Formula	Space group	System	Method	Result	measured
zinc telluride (ZnTe)	-	-4.5% [110] uniaxial strain, lateral dimensions fixed	PBE0	theoretical band-gap energy 2.60 eV	unstrained ZnTe (F-43m): band gap 2.26 eV
N1 Nb1 Ta1	No. 8	under biaxial strain of +0.8% in the (001) plane	MACE-MPA-0 (machine-learned potential)	ΔE vs. the undeformed cell 1.974 meV atom⁻¹; average in-plane stress (σxx + σyy)/2 (tensile > 0) 2.883 GPa	-
Ag1 Cl4 In1	No. 12	-	PBE+D3(BJ)	conduction-band effective mass 0.48 m_e	-
Ca1 Hg1 Mg2 O4	No. 160	at p = 15 GPa	HSE06	theoretical minimum direct energy gap 3.067 eV	-